{"formula": "tetragonal TlInTe₂ (101)", "sg": "I4/mcm", "case": "film thickness 10.9 Å", "xc": "r2SCAN+rVV10", "VBM depth below vacuum [eV]": 5.09}
{"formula": "ScSbSeTe₂", "case": "neutral Te-on-Se antisite (Te_Se) in a sheet, 35-site supercell", "xc": "PBEsol", "remark": "doubtful", "VBM depth below vacuum [eV]": 4.93}
{"formula": "TlGaSSe", "sg": "P3m1", "case": "two-dimensional crystal, 2-layer slab", "xc": "LDA", "remark": "doubtful", "VBM depth below vacuum [eV]": 4.69}
{"formula": "ordered Ga₀.₅Al₀.₅N (100)", "sg": "Pmn2₁", "case": "film thickness 6.3 Å", "xc": "HSE06@PBE", "VBM depth below vacuum [eV]": 6.74}
{"formula": "Sn2GeS2Se4", "case": "neutral Ge-on-Sn antisite (next to 3 S and 3 Se) in a sheet, 27-atom cell", "xc": "LDA", "remark": "doubtful", "VBM depth below vacuum [eV]": 5.95}
{"formula": "ZrPtSi", "sg": "F-43m", "case": "(110) surface, 10.7 Å film", "xc": "PBEsol", "VBM depth below vacuum [eV]": 3.90}
{"formula": "AlH3", "sg": "Pnnm", "case": "(010) surface, 7.3 Å film", "xc": "SCAN", "remark": "doubtful: the cells may differ in a second way, such as a distortion that only some of them made, so their differences needn't come from the stated change", "VBM depth below vacuum [eV]": 7.42}
{"formula": "γ-CuCl (110)", "case": "film thickness 9.6 Å", "xc": "HSE06+D3(BJ)", "VBM depth below vacuum [eV]": 6.47}
{"formula": "3R-MoSSe", "sg": "R3m", "case": "sheet, 3 layers", "xc": "rev-vdW-DF2", "remark": "doubtful", "VBM depth below vacuum [eV]": 3.88}
{"formula": "MgZnO2", "sg": "Ama2", "case": "(100) surface, 14.8 Å film", "xc": "PBE", "VBM depth below vacuum [eV]": 5.59}
{"formula": "ordered W₀.₅Mo₀.₅S₀.₅Te₁.₅", "sg": "C2/m", "case": "two-dimensional crystal, 1 ML", "xc": "rVV10", "remark": "doubtful", "VBM depth below vacuum [eV]": 4.80}
{"formula": "ordered In₀.₅Ga₀.₅P (110)", "sg": "Pmn2₁", "case": "film thickness 10.7 Å", "xc": "PBE0@PBE", "VBM depth below vacuum [eV]": 5.38}
{"formula": "indium gallium arsenide (In₂GaAs₃)", "sg": "Imm2", "case": "(100) surface, film thickness 8.5 Å", "xc": "PBE", "VBM depth below vacuum [eV]": 4.91}
{"formula": "titanium oxide (TiO₂)", "sg": "Pnma", "case": "(001) surface, film thickness 13.5 Å", "xc": "LDA+U", "VBM depth below vacuum [eV]": 6.63, "measured": "TiO2 (P42/mnm): ionisation energy 7.57 eV (single crystal, (001) face, UPS work function plus XPS valence-band edge)"}
{"formula": "ZrOSe (001)", "sg": "P2₁3", "case": "film thickness 8.7 Å", "xc": "HSE03", "VBM depth below vacuum [eV]": 4.98}
{"formula": "indium gallium arsenide (InGa₅As₆)", "sg": "Cm", "case": "(010) surface, film thickness 18.6 Å", "xc": "HSE06+D3(BJ)", "VBM depth below vacuum [eV]": 5.27}
{"formula": "Mg4H2O5", "sg": "P-3m1", "case": "sheet, 2 layers", "xc": "LDA", "VBM depth below vacuum [eV]": 3.85}
{"formula": "Pb3Cd2Te5", "sg": "C2/m", "case": "(100) surface, 12.8 Å film", "xc": "PBE", "VBM depth below vacuum [eV]": 4.82}
{"formula": "ordered Ga₀.₅Al₀.₅P (11-20)", "sg": "P3m1", "case": "film thickness 5.8 Å", "xc": "PBE", "VBM depth below vacuum [eV]": 5.74}
{"formula": "ordered Hf₀.₅Zr₀.₅O₂ (010)", "sg": "Pmmn", "case": "film thickness 5.4 Å", "xc": "HSE06@PBE", "VBM depth below vacuum [eV]": 5.83}
{"formula": "barium cadmium phosphide (BaCd₂P₂)", "sg": "P-3m1", "case": "(11-20) surface, film thickness 4.5 Å", "xc": "PBE", "VBM depth below vacuum [eV]": 3.99}
{"formula": "ordered In₀.₄Ga₀.₂Al₀.₄P (010)", "sg": "Cm", "case": "film thickness 8.0 Å", "xc": "PBE", "VBM depth below vacuum [eV]": 5.48}
{"formula": "ordered CdS₀.₂₅Se₀.₇₅ (010)", "sg": "Cm", "case": "film thickness 10.6 Å", "xc": "PBEsol", "VBM depth below vacuum [eV]": 5.82}
{"formula": "ordered Si₀.₅Ge₀.₅ (100)", "sg": "Pmma", "case": "4.0-Å-thick slab passivated with hydrogen", "xc": "vdW-DF-cx", "VBM depth below vacuum [eV]": 5.08}